Simulation summary

An arsenic substitutional on sulfur (As_{S}) (3-fold site) in a sheet of Bi₄S₃Te₃ (1 in 6) was studied in LDA (remark: doubtful: the moment doesn't fit the electron count, so bands are partly filled on this k-mesh), where its theoretical widest DOS gap near the Fermi level EF equals 0.604 eV and its theoretical energy gap between occupied and unoccupied states equals 0.000 eV.
A neutral aluminum antisite on the indium site (Al_{In}) (site 2 of 2) in trigonal In₂Ga₃AlN₆ (P3m1) (36-atom cell) was studied in r2SCAN, where its theoretical widest DOS gap near the Fermi level EF equals 1.067 eV and its theoretical energy gap between occupied and unoccupied states equals 1.067 eV.
trigonal W₂SSe₃ (P3m1) was studied in rVV10, where its theoretical widest DOS gap near the Fermi level EF equals 0.867 eV and its theoretical energy gap between occupied and unoccupied states equals 0.867 eV.
Zn2InAl3O8 (P1) was studied in PBE+D3(BJ), where its theoretical widest DOS gap near the Fermi level EF equals 2.361 eV and its theoretical energy gap between occupied and unoccupied states equals 2.361 eV.
A neutral N vacancy in willemite-II Si3N4 (I-43d) (28-atom cell) was studied in PBEsol, where its theoretical widest DOS gap near the Fermi level EF equals 1.846 eV and its theoretical energy gap between occupied and unoccupied states equals 0.000 eV. Measurements on undoped Si3N4 (cubic spinel, Fd-3m) find a band gap of 4.8 eV (powder, soft X-ray absorption and emission spectroscopy).
A germanium substitutional on phosphorus (Ge_{P}) in monoclinic TiPN₃ (C2/c) (1 in 8) was studied in RPBE (remark: doubtful: the cells may differ in a second way, such as a distortion that only some of them made, so their differences needn't come from the stated change), where its theoretical widest DOS gap near the Fermi level EF equals 0.737 eV.
Within HSE06@PBE, a neutral oxygen monovacancy (V_{O}) (site 3 of 4) in monoclinic Y₂TaNbO₈ (C2) (24-atom cell) is found to have a theoretical widest DOS gap near the Fermi level EF of 3.507 eV and a theoretical energy gap between occupied and unoccupied states of 1.936 eV.
ScIn3O6 (R3) was studied in HSEsol, where its theoretical widest DOS gap near the Fermi level EF equals 3.362 eV and its theoretical energy gap between occupied and unoccupied states equals 3.362 eV.
Within HSE06@PBE, a neutral Te vacancy in BiSbSe2Te (R3m) (35-atom cell) is found to have a theoretical widest DOS gap near the Fermi level EF of 0.675 eV and a theoretical energy gap between occupied and unoccupied states of 0.675 eV. Experiment gives undoped BiSbSe2Te (tetradymite solid solution, R-3m) a band gap of 0.3 eV (77 K, scanning tunneling spectroscopy).
A neutral carbon antisite on the silicon site (C_{Si}) (site 5 of 7) in monoclinic SnSi₇C₈ (Pm) (32-atom cell) was studied in HSE06@PBE, where its theoretical widest DOS gap near the Fermi level EF equals 2.350 eV and its theoretical energy gap between occupied and unoccupied states equals 2.350 eV.
Within HSEsol, P substituting for S (2-fold site) in Sb2S3 (Pnma) (4.17% P) is found to have a theoretical widest DOS gap near the Fermi level EF of 0.871 eV, a theoretical energy gap between occupied and unoccupied states of 0.478 eV, a total spin moment per cell of 1 μB and a maximum local spin moment of 0.257 μB. In experiments on undoped Sb2S3 (Pnma), the band gap is 1.7 eV (0 K).
rhombohedral CsKSBr₃I₃ (R3m) was studied in HSE06@PBE, where its theoretical widest DOS gap near the Fermi level EF equals 1.505 eV and its theoretical energy gap between occupied and unoccupied states equals 1.505 eV.
Within PBEsol, Sb substituting for Te (site 4 of 6) in Mg2CdZn3Te6 (P3m1) (4.17% Sb) (remark: doubtful: the moment doesn't fit the electron count, so bands are partly filled on this k-mesh) is found to have a theoretical widest DOS gap near the Fermi level EF of 0.855 eV and a theoretical energy gap between occupied and unoccupied states of 0.000 eV.
Within PBEsol, a nitrogen substitutional on oxygen (N_{O}) in α-quartz SiO₂ (1 in 18) is found to have a theoretical widest DOS gap near the Fermi level EF of 3.995 eV and a theoretical energy gap between occupied and unoccupied states of 0.790 eV. As measured, undoped SiO2 (quartz, P3121) has a band gap of 9.0 eV (approximate).
Within PBE0, Si substituting for Sb in rhombohedral SbI3 (R-3) (under -0.5% of biaxial strain in the (0001) plane, 1 in 8) (remark: doubtful) is found to have a theoretical widest DOS gap near the Fermi level EF of 1.493 eV. Measurements on undoped SbI3 (R-3) find a band gap of 2.3 eV.
Within HSE06+D3(BJ), trigonal Ga₄TeSe₂S (P3m1) is found to have a theoretical widest DOS gap near the Fermi level EF of 1.147 eV and a theoretical energy gap between occupied and unoccupied states of 1.147 eV.
A lead substitutional on gallium (Pb_{Ga}) (site 1 of 2) in trigonal GaAlN₂ (P3m1) (1 in 8) was studied in PBEsol (remark: doubtful: the moment doesn't fit the electron count, so bands are partly filled on this k-mesh), where its theoretical widest DOS gap near the Fermi level EF equals 1.330 eV and its theoretical energy gap between occupied and unoccupied states equals 0.000 eV.
trigonal In₄Se₃S (P3m1) was studied in HSE06@PBE, where its theoretical widest DOS gap near the Fermi level EF equals 1.167 eV and its theoretical energy gap between occupied and unoccupied states equals 1.167 eV.
Within GFN1-xTB (tight binding), a neutral selenium monovacancy (V_{Se}) (site 4 of 4) in trigonal WSSe (P3m1) (36-atom cell) is found to have a theoretical widest DOS gap near the Fermi level EF of 0.537 eV and a theoretical energy gap between occupied and unoccupied states of 0.537 eV. In experiments on WSSe (P3m1), the optical gap is 1.89 eV (film, 1 layer, 4 K, reflectance contrast and photoluminescence).
Within r2SCAN, a carbon substitutional on arsenic (C_{As}) (site 2 of 4) in trigonal Ge₃As₄ (P31c) (1 in 16) is found to have a theoretical widest DOS gap near the Fermi level EF of 0.233 eV and a theoretical energy gap between occupied and unoccupied states of 0.000 eV.
A nitrogen substitutional on oxygen (N_{O}) (site 3 of 3) in orthorhombic HfSn₃O₈ (C222) (12.5% N) was studied in B3LYP, where its theoretical widest DOS gap near the Fermi level EF equals 3.136 eV, its theoretical energy gap between occupied and unoccupied states equals 3.136 eV, its total spin moment per cell equals 1 μB and its maximum local spin moment equals 0.626 μB.
A neutral Zn vacancy (site 1 of 6) in Zn3S2Se (Cm) (36-atom cell) was studied in PBEsol, where its theoretical widest DOS gap near the Fermi level EF equals 1.498 eV and its theoretical energy gap between occupied and unoccupied states equals 0.000 eV.
Within PBEsol, an aluminum substitutional on lead (Al_{Pb}) (site 3 of 5) in monoclinic Pb₅Zr₃Ti₂O₁₅ (Cm) (1 in 5) is found to have a theoretical widest DOS gap near the Fermi level EF of 1.515 eV and a theoretical energy gap between occupied and unoccupied states of 0.422 eV.
C substituting for N in AlN (Fm-3m) (1 in 16) was studied in PBE0, where its theoretical widest DOS gap near the Fermi level EF equals 5.111 eV, its theoretical energy gap between occupied and unoccupied states equals 0.000 eV, its total spin moment per cell equals 1 μB and its maximum local spin moment equals 0.203 μB. As measured, undoped AlN (wurtzite, P63mc) has a band gap of 6.2 eV (298 K).
Within PBE+D3(BJ), a bismuth substitutional on antimony (Bi_{Sb}) in orthorhombic SbSI (Pnma) (1 in 8) is found to have a theoretical widest DOS gap near the Fermi level EF of 1.555 eV and a theoretical energy gap between occupied and unoccupied states of 1.555 eV. As measured, undoped SbSI (paraelectric orthorhombic Pnma) has a band gap of 1.89 eV (single crystal, 300 K, optical absorption spectroscopy).
Within PBEsol, a neutral tellurium monovacancy (V_{Te}) (site 1 of 2) in monoclinic Cd₅S₂SeTe₂ (Cm) (30-atom cell) is found to have a theoretical widest DOS gap near the Fermi level EF of 0.243 eV and a theoretical energy gap between occupied and unoccupied states of 0.243 eV.
Within PW91, a neutral Se vacancy in ZnSe (I-4m2) (under -1% of biaxial strain in the (001) plane, 32-atom cell) is found to have a theoretical widest DOS gap near the Fermi level EF of 1.587 eV and a theoretical energy gap between occupied and unoccupied states of 1.587 eV. In the lab, undoped ZnSe (F-43m) shows a band gap of 2.8 eV (bulk).
rhombohedral K₃Li₃PAs (R3m) was studied in HSE06, where its theoretical widest DOS gap near the Fermi level EF equals 1.834 eV and its theoretical energy gap between occupied and unoccupied states equals 1.834 eV.
A sulfur substitutional on bromine (S_{Br}) in trigonal H₂Cd₂O₂BrCl (P3m1) (1 in 4) was studied in HSE06, where its theoretical widest DOS gap near the Fermi level EF equals 1.905 eV and its theoretical energy gap between occupied and unoccupied states equals 0.000 eV.
Within PBE, As substituting for N (site 3 of 6) in Ga2AlN3 (P3m1) (1 in 18) is found to have a theoretical widest DOS gap near the Fermi level EF of 1.531 eV and a theoretical energy gap between occupied and unoccupied states of 1.531 eV. When Ga2AlN3 (alloy, P63mc) is measured, the band gap is 4.09 eV (film, photoluminescence peak).
A neutral zinc monovacancy (V_{Zn}) in rhombohedral ZnFe₂HfO₆ (R3) (40-atom cell) was studied in PBEsol+U (remark: doubtful), where its theoretical widest DOS gap near the Fermi level EF equals 0.952 eV.
Within HSE06, the neutral sulfur self-interstitial (Sᵢ) in trigonal Hf₂SSe₃ (P3m1) (under -2% of biaxial strain in the (0001) plane, 24-atom cell) is found to have a theoretical widest DOS gap near the Fermi level EF of 0.659 eV and a theoretical energy gap between occupied and unoccupied states of 0.659 eV. Experiment gives undoped Hf2SSe3 (alloy, P-3m1) a band gap of 1.35 eV (300 K, optical absorption edge).